When hawleyite (cadmium sulfide) (uniaxial strain ∥ [001]: -1%) is calculated with r2SCAN, the volume is 25.3 Å³ per atom. Experimentally, unstrained CdS (F-43m) has a volume of 24.81 Å³/atom (diffraction).